{"formula": "Zn5Se2Te3", "sg": "I-4m2", "case": "+3% uniaxial strain along [001], other dimensions held", "xc": "PET-OMat-S+D3(BJ) (machine-learned potential)", "strain energy per atom [meV/atom]": 5.072, "uniaxial tensile stress (negative in compression) [GPa]": 2.045}
{"formula": "Pb3SnRu2O9", "sg": "P4/mmm", "xc": "PBEsol", "volume per atom [Å^3/atom]": 12.6}
{"formula": "Ag₂AuAl", "sg": "P3m1, No. 156", "case": "external pressure of 2.5 GPa", "xc": "r²SCAN", "electronic density of states near the Fermi level (within about 0.2 eV) [states/eV per atom]": 0.180}
{"formula": "Fe5Ni", "sg": "Cmmm", "case": "+1% uniaxial strain along [100], other dimensions held", "xc": "EAM (force field)", "strain energy per atom [meV/atom]": 1.075, "uniaxial tensile stress (negative in compression) [GPa]": 3.009}
{"formula": "ZnIn₂Se₄", "sg": "Aem2, No. 39", "xc": "PBEsol", "conduction-band effective mass [mₑ]": 0.09}
{"formula": "wurtzite AlN", "sg": "P63mc", "xc": "PBEsol", "G_Hill [GPa]": 119.8, "aggregate Young's modulus Y (VRH) [GPa]": 300.1, "elastic stiffness coefficient c11 [GPa]": 381.4, "elastic stiffness coefficient c12 [GPa]": 137.7, "elastic stiffness coefficient c13 [GPa]": 107.4, "observed": "shear modulus 126 GPa (ceramic, hot-pressed), Young's modulus 310 GPa (ceramic, 99.8% purity), C11 410 GPa (wurtzite, 300 K), C12 149 GPa (wurtzite, 298 K), C13 99 GPa"}
{"formula": "InF₃", "sg": "Pm-3m, No. 221", "case": "(001) plane strained biaxially by -2.4%", "xc": "PBEsol", "remark": "doubtful", "harmonic average of the effective mass of holes over crystal directions [mₑ]": 1.339}
{"formula": "tetragonal CaTiO₃ perovskite", "case": "under uniaxial strain of +0.75% in the [100] direction", "xc": "rigid-ion Morse (force field)", "strain energy per atom [meV/atom]": 0.471, "uniaxial tensile stress (negative in compression) [GPa]": 1.792}
{"formula": "W3Re", "sg": "R-3m", "xc": "LDA", "volume per atom [Å^3/atom]": 15.1}
{"formula": "BaSnF₄", "sg": "P2₁, No. 4", "xc": "HSEsol", "calculated energy band gap [eV]": 5.01}
{"formula": "ordered CeCl₁.₅Br₁.₅", "sg": "Pm, No. 6", "case": "under uniaxial strain of -2.4% in the [010] direction", "xc": "PET-OMat-S (machine-learned potential)", "volume per atom [Å^3/atom]": 29.4}
{"formula": "LiVF₃", "sg": "R-3, No. 148", "case": "-4.5% (0001) biaxial strain, out-of-plane dimension fixed", "xc": "PBEsol", "maximum local spin moment [μ_B]": 1.631, "half-trace of the in-plane stress tensor (compression negative) [GPa]": -7.232}
{"formula": "W2Sn2S6TeSe", "sg": "P3m1", "xc": "rVV10", "electronic density of states near the Fermi level (within about 0.4 eV) [states/eV per atom]": 0.328}
{"formula": "Ni2HfTiO6", "sg": "R3", "case": "-1.6% biaxial strain in the (0001) plane", "xc": "LDA+U", "maximum local spin moment [μ_B]": 1.691}
{"formula": "CuAu-ordered CuInTe2", "sg": "P-4m2", "xc": "PET-OMat-S (machine-learned potential)", "remark": "without LO-TO splitting", "ω_max(Γ) [cm-1]": 169}
{"formula": "HfSiC₂", "sg": "P3m1, No. 156", "xc": "PBE", "remark": "doubtful", "one-third of the trace of the high-frequency dielectric tensor": 13.22, "direction-averaged n(0)": 3.636}
{"formula": "AlCl3", "case": "sheet", "xc": "r2SCANh", "calculated minimum vertical band gap [eV]": 6.996}
{"formula": "PbHfO₃", "sg": "Amm2, No. 38", "case": "(100) plane strained biaxially by +2.4%", "xc": "r²SCAN", "remark": "doubtful", "strain energy per atom [meV/atom]": 12.90}
{"formula": "NbVO₄", "sg": "Pmn2₁, No. 31", "xc": "PBE", "electronic density of states near the Fermi level (within about 0.4 eV) [states/eV per atom]": 0.437, "DOS spin polarization near EF [%]": 69.20, "maximum local spin moment [μ_B]": 1.667}
{"formula": "Hf₂TiCN₂", "sg": "Pm, No. 6", "xc": "PBEsol", "average nearest-neighbor distance at the 6-coordinate Ti site [Å]": 2.212}
{"formula": "Ga₃As₂Sb", "sg": "I-4m2, No. 119", "xc": "PBEsol", "remark": "doubtful: the k-mesh, or the interpolation on it, may be too coarse", "G_Hill [GPa]": 35.16, "aggregate Young's modulus Y (VRH) [GPa]": 87.97, "elastic stiffness coefficient c11 [GPa]": 111.7, "elastic stiffness coefficient c12 [GPa]": 25.35, "elastic stiffness coefficient c13 [GPa]": 41.01, "elastic stiffness coefficient c33 [GPa]": 92.28}
{"formula": "CuS", "sg": "P4₂/mmc, No. 131", "case": "external pressure of 20 GPa", "xc": "PBE+D3(BJ)", "remark": "doubtful", "electronic density of states near the Fermi level (within about 0.2 eV) [states/eV per atom]": 0.360}
{"formula": "NaTlF₄", "sg": "R-3m, No. 166", "xc": "PET-MAD-S 1.6 (machine-learned potential)", "remark": "without LO-TO splitting", "ω_max(Γ) [cm-1]": 463}
{"formula": "PbZnSe₂", "sg": "R-3m, No. 166", "case": "same cell size and shape as PbZnS₂", "xc": "AM05", "electronic density of states near the Fermi level (within about 0.2 eV) [states/eV per atom]": 0.060}
{"formula": "ScBiAl₂O₆", "sg": "P-3m1, No. 164", "xc": "PET-OMat-S (machine-learned potential)", "G_Hill [GPa]": 75.16, "aggregate Young's modulus Y (VRH) [GPa]": 196.9, "elastic stiffness coefficient c11 [GPa]": 237.1, "elastic stiffness coefficient c12 [GPa]": 122.7, "elastic stiffness coefficient c13 [GPa]": 143.4, "elastic stiffness coefficient c33 [GPa]": 273.4}
{"formula": "PtAl7", "sg": "R-3m", "xc": "EAM (force field)", "remark": "doubtful: it relaxed to a cell whose proportions differ from the given one's by over 8%", "bulk modulus B [GPa]": 87}
{"formula": "ZrSeTe", "sg": "P-6m2, No. 187", "case": "under uniaxial strain of +1% in the [11-20] direction", "xc": "PBE+D3(BJ)", "strain energy per atom [meV/atom]": 0.366, "uniaxial tensile stress (negative in compression) [GPa]": 0.384}
{"formula": "MoSi2-type Ti₂Zn", "xc": "PBE", "volume per atom [Å^3/atom]": 16.3}
{"formula": "Pd₃Nb₂Se₈", "sg": "Pbam, No. 55", "xc": "PBEsol", "volume per atom [Å^3/atom]": 22.1}
{"formula": "PbSnSSe", "sg": "R3m, No. 160", "xc": "PBEsol", "remark": "doubtful: the gap is so narrow that the bands may be crossed or inverted", "calculated energy band gap [eV]": 0.13}
{"formula": "KTaO₃", "sg": "Pm-3m, No. 221", "case": "under uniaxial strain of +3% in the [110] direction, other dimensions fixed", "xc": "GW (G0W0@PBE)", "calculated minimum vertical band gap [eV]": 3.887, "observed": "unstrained KTaO3 (Pm-3m): smallest direct gap 4.15 eV (295 K, spectroscopic ellipsometry)"}
{"formula": "TaTe₂", "sg": "P6₃/mmc, No. 194", "xc": "PBE+D3(BJ)", "remark": "without LO-TO splitting", "ω_max(Γ) [cm-1]": 218}